First-principles data

Formula & Symmetry & System & Functional & Result & experimental value \\
\hline
FeScGe & P$\bar{6}$2m & - & r²SCAN+DMFT at 600 K with a fixed double counting, paramagnetic & paramagnet's gap by DMFT 0.0 eV; largest instantaneous local moment along one axis by DMFT 2.11 μB; lasting local moment by DMFT 1.27 μB & - \\
RaSi$_{7}$P$_{10}$ & P1 & - & HSE & calculated band gap 1.44 eV & - \\
chalcopyrite InLiTe$_{2}$ & - & - & HSE & formation energy -0.77 eV/atom & - \\
(010)-oriented BeNa$_{2}$Se$_{2}$ surface & Ibam & - & r²SCAN & ionization energy 4.51 eV & - \\
BaS$_{2}$C$_{2}$N$_{2}$ & C2/c & - & HSE & calculated least direct gap 5.14 eV & - \\
trigonal V$_{6}$C$_{5}$ & - & - & PBEsol+DMFT at 600 K with a fixed double counting, paramagnetic & paramagnet's gap by DMFT 0.0 eV; mass enhancement by DMFT 1.20; electronic heat capacity coefficient γ by DMFT, per formula unit 14.8 mJ/(mol K²); largest instantaneous local moment along one axis by DMFT 1.74 μB; paramagnet's largest lasting local moment along one axis by DMFT 0.13 μB & V6C5 (phase not stated): band gap = 0 eV (metallic, no gap) \\
Rh$_{2}$Sm$_{2}$Li & Immm & - & GGA-PBEsol & energy to lift an f electron into the empty bands, in the Hubbard-I limit 5.1 eV & - \\
GaTi$_{6}$Sb & Pm$\bar{3}$ & - & GGA-PBEsol & bulk modulus 128 GPa & - \\
CoLuGe & Pnma & - & PBEsol+DMFT at 600 K with a fixed double counting & magnetic ions' share of the states at the poorer edge of the gap by DMFT, taken as 0 if there is no gap or a wide band sets it 0.00 % & - \\
Ti$_{5}$Ba$_{2}$O$_{9}$ & Pmm2 & - & r²SCAN+U & volume 12.4 Å³/atom & - \\
(401)-oriented P$_{2}$O$_{3}$F$_{4}$ surface & Cmcm & - & r²SCAN+rVV10 & surface energy 0.05 J/m2 & - \\
(110)-oriented Ni$_{2}$O$_{5}$S surface & I4$_{1}$/amd & - & r²SCAN+U & surface energy 0.97 J/m2 & - \\
(100)-oriented Sn$_{2}$Cd$_{2}$Sb$_{3}$N surface & C2 & - & r²SCAN & work function 4.80 eV & - \\
AlGaSb$_{2}$ & R3m & - & r²SCAN+rVV10 & net magnetic moment 0.00 μB/atom & - \\
Hf$_{2}$Ag$_{3}$F$_{14}$ & C2/m & - & HSE & calculated band gap 2.79 eV & - \\
Ta$_{4}$Ba$_{4}$O$_{11}$ & P4/mmm & - & r²SCAN & formation energy -2.96 eV/atom & - \\
Zn$_{2}$PdLi$_{6}$ & R$\bar{3}$m & - & the RPA on formation and cohesion (on r²SCAN's orbitals) & cohesive energy by the RPA 1.79 eV per atom; formation energy by the RPA -0.19 eV per atom & - \\
Na4CrO5 & P1 & - & r²SCAN+U & net magnetic moment 0.00 μB/atom & - \\
CdAlSbSe & R3m & - & r²SCAN & formation energy -0.55 eV/atom & - \\
AlSiO$_{3}$ & P$\bar{3}$1m & - & diffusion Monte Carlo on cohesion (with LDA's fixed nodes) & cohesive energy by diffusion Monte Carlo 6.32 eV per atom & - \\
chalcopyrite GaAgTe$_{2}$ & - & - & HSEsol & volume 29.7 Å³/atom & volume = 29.51 Å³/atom (diffraction) \\
zinc-blende InP & F-43m & - & HSE & calculated least direct gap 1.36 eV; calculated band gap with spin-orbit coupling 1.32 eV & band gap = 1.34 eV (zincblende, 300 K, direct), band gap = 1.35 eV (300 K) \\
ZnCd$_{2}$Te$_{2}$Se & Cmc2$_{1}$ & - & HSE06+D3 & bulk modulus in HSE06 52 GPa; shear modulus in HSE06 17 GPa; Young's modulus in HSE06 46 GPa; mean sound speed 1.92 km/s; shear modulus of the softest plane and direction 13.8 GPa & - \\
wurtzite HgS & - & - & GGA-PBEsol & volume 25.4 Å³/atom & HgS (F-43m): volume = 25.05 Å³/atom (diffraction) \\
Hg2Ru2O7 & Fd-3m & double counting: fixed, bands: pbesol, kelvin: 600 & PBEsol+DMFT at 600 K with a fixed double counting, paramagnetic & paramagnet's gap by DMFT 0.0 eV; mass enhancement by DMFT 2.07; electronic heat capacity coefficient γ by DMFT, per formula unit 50.0 mJ/(mol K²); paramagnet's largest lasting local moment along one axis by DMFT 1.10 μB; largest instantaneous local moment along one axis by DMFT 1.93 μB & - \\
Ga$_{3}$Fe$_{13}$ & Amm2 & - & r²SCAN & bulk modulus 155 GPa & - \\
LiPbCl3 & Pnma & - & the RPA on the volume (on r²SCAN's orbitals) & volume by the RPA 22.17 Å³ per atom & - \\
Y3RuIn & Pm-3m & - & r²SCAN & shear modulus 30 GPa; Young's modulus 77 GPa & - \\
ZrSeS & P3m1 & - & HSE & calculated band gap 1.32 eV & ZrSeS (alloy, P-3m1): band gap = 1.32 eV (optical absorption) \\
(101)-oriented scheelite-type BiLiF$_{4}$ surface & - & - & r²SCAN+rVV10 & surface energy 0.55 J/m2 & - \\
(110)-oriented Fe$_{6}$GeB$_{2}$ surface & C2/m & - & r²SCAN & work function 4.77 eV & - \\
GaTeCl & Pnnm & - & G₀W₀@r²SCAN & calculated excess of the least direct gap over the band gap by G0W0, before the exciton 0.02 eV & - \\